Simulation summary

- perovskite NiKF3: r²SCAN volume 12.8 Å³ per atom
- ZrSiS (space group P4/nmm): rVV10 volume 17.5 Å³ per atom; vs experiment: volume = 16.95 Å³/atom (diffraction)
- NiMn (space group P4/mmm): rev-vdW-DF2 volume 11.4 Å³ per atom; vs experiment: volume = 11.89 Å³/atom (diffraction)
- stibnite-type Bi2S3: rev-vdW-DF2 volume 25.1 Å³ per atom; vs experiment: volume = 25.36 Å³/atom (diffraction)
- ilmenite BiNaO3: SCAN volume 14.2 Å³ per atom; vs experiment: volume = 14.30 Å³/atom (diffraction)
- Sn2K2S5 (space group C2/c): AM05 volume 27.1 Å³ per atom
- C15 Pt2La (space group Fd-3m): vdW-DF3-opt2 volume 19.8 Å³ per atom; vs experiment: volume = 19.43 Å³/atom (diffraction)
- TaCl3 (space group C2/m): rVV10 volume 23.4 Å³ per atom; vs experiment: TaCl3 (Fd-3m): volume = 41.17 Å³/atom (diffraction)
- paraelectric SbSI (space group Pnma): SCAN volume 31.3 Å³ per atom; vs experiment: volume = 29.73 Å³/atom (diffraction)
- Li3Al2 (space group R-3m): HSEsol volume 15.9 Å³ per atom
- TlPbI3 (space group Cmcm): r2SCAN+D4 volume 41.8 Å³ per atom; vs experiment: volume = 40.81 Å³/atom (diffraction)
- monoclinic Mo2FeBi3O12: GGA-PBE volume 14.4 Å³ per atom
- ZnBaF4 (space group Cmc2_1), based on the r2SCAN crystal structure: AFQMC (remark: in a supercell of 12 atoms, carried to the infinite crystal by the RPA) volume 14.8 Å³ per atom; vs experiment: volume = 14.81 Å³/atom (100 K, diffraction)
- FeB-type NiY: HSE06+D3 volume 18.8 Å³ per atom; vs experiment: volume = 20.34 Å³/atom (diffraction)
- 9R-RuBaO3: RPBE volume 14.6 Å³ per atom; vs experiment: volume = 13.78 Å³/atom (diffraction)
- SmNaP2S6 (space group P2_1/c): LAK volume 22.7 Å³ per atom; vs experiment: volume = 21.80 Å³/atom (diffraction)
- antifluorite Li2S (space group Fm-3m): B3LYP volume 15.6 Å³ per atom; vs experiment: volume = 15.62 Å³/atom (diffraction)
- L12 PtFe3: revPBE+D3 volume 12.6 Å³ per atom; vs experiment: volume = 12.97 Å³/atom (diffraction)
- zircon-type VTbO4: revPBE+D3 volume 13.6 Å³ per atom; vs experiment: volume = 13.58 Å³/atom (diffraction)
- klockmannite CuSe (space group P6_3/mmc): HSE06+D3 volume 19.2 Å³ per atom; vs experiment: volume = 19.31 Å³/atom (diffraction)
- NaCl-type CeN: PBE+D3 volume 15.7 Å³ per atom; vs experiment: volume = 15.73 Å³/atom (diffraction)
- Tl6SI4 (space group P4/mnc): r2SCANh volume 39.0 Å³ per atom; vs experiment: volume = 36.69 Å³/atom (293 K, diffraction)
- spinel Fe2GeO4: optB86b-vdW volume 10.6 Å³ per atom; vs experiment: volume = 10.63 Å³/atom (diffraction)
- Mo3Zn2O8 (space group P6_3mc): BLYP volume 11.7 Å³ per atom; vs experiment: volume = 11.03 Å³/atom (293 K, diffraction)
- A15 AlNb3 (space group Pm-3n): AM05 volume 17.0 Å³ per atom
- sulvanite VCu3S4 (space group P-43m): GGA-PBE volume 20.1 Å³ per atom; vs experiment: volume = 19.59 Å³/atom (diffraction)
- CrC6O6 (space group Pnma): DFT-LDA volume 13.5 Å³ per atom; vs experiment: volume = 15.90 Å³/atom (diffraction)
- L12 Rh3Zr: HSEsol volume 14.6 Å³ per atom; vs experiment: volume = 15.06 Å³/atom (diffraction)
- CsCl-type CoHf: MACE-MPA-0 (a learned potential that was trained on PBE), at its own relaxed structure and not DFT's volume 15.6 Å³ per atom; vs experiment: volume = 15.84 Å³/atom (diffraction)
- Hg3AsS4Br (space group P6_3mc): r2SCAN+D3 volume 25.1 Å³ per atom
- InHf2C MAX phase: vdW-DF-cx volume 17.3 Å³ per atom
- Ni3S2 (space group R32): LAK volume 14.0 Å³ per atom; vs experiment: volume = 13.60 Å³/atom (diffraction)